Simulation summary

When monoclinic In3Al3GaSbAs6 (No. 8) is calculated with PBEsol, the shear modulus (Hill average) is 31.91 GPa, the Young's modulus (Hill average) is 81.50 GPa, the highest zone-centre vibration of the computed cell is 343.6 cm⁻¹, the energy of mixing from In3Ga4SbAs6 and In3Al4SbAs6 in the Cm structure is -2.458 meV/atom, the Poisson's ratio (Hill average) is 0.277 and the Vickers hardness (empirical estimate) is 4.818 GPa. In experiments on YVO4 (I41/amd), the Young's modulus is 133 GPa, the C11 is 244.5 GPa (zircon, 300 K, ultrasonic), the C12 is 48.9 GPa and the C13 is 81.2 GPa. We ran PBEsol on YVO4 (I41/amd) and found that its shear modulus (Hill average) is 50.58 GPa, its Young's modulus (Hill average) is 135.2 GPa, its elastic constant C11 is 247.2 GPa, its elastic constant C12 is 50.54 GPa and its elastic constant C13 is 87.43 GPa. We ran PET-OMat-S (machine-learned potential) on tetragonal Hf2NbSn (No. 123) and found that its shear modulus (Hill average) is 47.15 GPa, its Young's modulus (Hill average) is 125.1 GPa, its elastic constant C11 is 158.8 GPa, its elastic constant C12 is 130.6 GPa, its elastic constant C13 is 73.38 GPa and its elastic constant C33 is 211.4 GPa. We ran r2SCAN on chalcopyrite CGSe and found that its shear modulus (Hill average) is 32.39 GPa, its Young's modulus (Hill average) is 84.16 GPa, its elastic constant C11 is 96.88 GPa, its elastic constant C12 is 55.58 GPa, its elastic constant C13 is 56.49 GPa and its elastic constant C33 is 97.77 GPa. When Pt4Si3Ge5 (P-43m) is calculated with SevenNet-l3i5 (machine-learned potential), the shear modulus (Hill average) is 9.99 GPa, the Young's modulus (Hill average) is 29.18 GPa, the highest zone-centre vibration of the computed cell is 263.6 cm⁻¹, the energy of mixing from PtSi2 and PtGe2 in the Fm-3m structure is 15.05 meV/atom, the Poisson's ratio (Hill average) is 0.461 and the longitudinal speed of sound in a polycrystal is 3.750 km/s. We ran PBEsol on tetragonal Sc2GaAlN4 (No. 99) and found that its shear modulus (Hill average) is 155.5 GPa, its Young's modulus (Hill average) is 376.8 GPa, its elastic constant C11 is 425.0 GPa, its elastic constant C12 is 58.57 GPa and its elastic constant C13 is 149.4 GPa. When orthorhombic CdHg4S2Se3 (No. 44) is calculated with PET-MAD-S 1.6 (machine-learned potential), the shear modulus (Hill average) is 13.09 GPa, the Young's modulus (Hill average) is 36.08 GPa, the Poisson's ratio (Hill average) is 0.378, the longitudinal speed of sound in a polycrystal is 3.048 km/s, the transverse speed of sound in a polycrystal is 1.350 km/s and the elastic Debye temperature is 149.2 K. We ran PET-MAD-S 1.6 (machine-learned potential) on monoclinic Sr2SbSnP (No. 11) and found that its shear modulus (Hill average) is 14.40 GPa, its Young's modulus (Hill average) is 37.96 GPa, its Poisson's ratio (Hill average) is 0.318, its longitudinal speed of sound in a polycrystal is 3.501 km/s, its transverse speed of sound in a polycrystal is 1.807 km/s and its elastic Debye temperature is 186.6 K. When orthorhombic GaAl2BAs4 (No. 25) is calculated with PET-OMat-S (machine-learned potential), the shear modulus (Hill average) is 47.62 GPa, the Young's modulus (Hill average) is 117.7 GPa, the Poisson's ratio (Hill average) is 0.236, the Vickers hardness (empirical estimate) is 7.190 GPa, the longitudinal speed of sound in a polycrystal is 5.662 km/s and the transverse speed of sound in a polycrystal is 3.329 km/s. We ran PET-OMat-S (machine-learned potential) on Cr2ZnB (P63/mmc) and found that its shear modulus (Hill average) is 87.93 GPa, its Young's modulus (Hill average) is 221.4 GPa, its elastic constant C11 is 256.6 GPa, its elastic constant C12 is 83.61 GPa, its elastic constant C13 is 112.2 GPa and its elastic constant C33 is 251.8 GPa. We ran PBEsol on trigonal sodium aluminum molybdate (No. 164) and found that its shear modulus (Hill average) is 28.52 GPa, its Young's modulus (Hill average) is 72.37 GPa, its elastic constant C11 is 144.4 GPa, its elastic constant C12 is 67.26 GPa and its elastic constant C13 is 22.23 GPa. When Mo2B3 (Imm2) is calculated with PET-OMat-S (machine-learned potential), the shear modulus (Hill average) is 205.8 GPa, the Young's modulus (Hill average) is 501.7 GPa, the Poisson's ratio (Hill average) is 0.219, the longitudinal speed of sound in a polycrystal is 8.647 km/s, the transverse speed of sound in a polycrystal is 5.189 km/s and the elastic Debye temperature is 800.1 K. We ran SevenNet-0 (machine-learned potential) on rhombohedral ZnBi2TiO6 (No. 146) and found that its shear modulus (Hill average) is 24.24 GPa, its Young's modulus (Hill average) is 65.94 GPa, its elastic constant C11 is 169.4 GPa, its elastic constant C12 is 94.38 GPa, its elastic constant C13 is 30.56 GPa and its elastic constant C33 is 105.2 GPa. We ran HSE12s on rhombohedral BaSrF2 (No. 166) and found that its shear modulus (Hill average) is 16.83 GPa, its Young's modulus (Hill average) is 43.67 GPa, its elastic constant C11 is 59.51 GPa, its elastic constant C12 is 26.73 GPa, its elastic constant C13 is 21.86 GPa and its elastic constant C33 is 63.21 GPa. We ran PET-OMat-S (machine-learned potential) on orthorhombic HfTiVN3 (No. 44) and found that its shear modulus (Hill average) is 128.9 GPa, its Young's modulus (Hill average) is 330.3 GPa, its Poisson's ratio (Hill average) is 0.281, its longitudinal speed of sound in a polycrystal is 6.989 km/s, its transverse speed of sound in a polycrystal is 3.859 km/s and its elastic Debye temperature is 590.2 K. We ran PET-OMAD-S (machine-learned potential) on VHfTaC3 (Imm2) and found that its shear modulus (Hill average) is 157.6 GPa, its Young's modulus (Hill average) is 393.6 GPa, its Poisson's ratio (Hill average) is 0.249, its longitudinal speed of sound in a polycrystal is 6.379 km/s, its transverse speed of sound in a polycrystal is 3.689 km/s and its elastic Debye temperature is 553.8 K.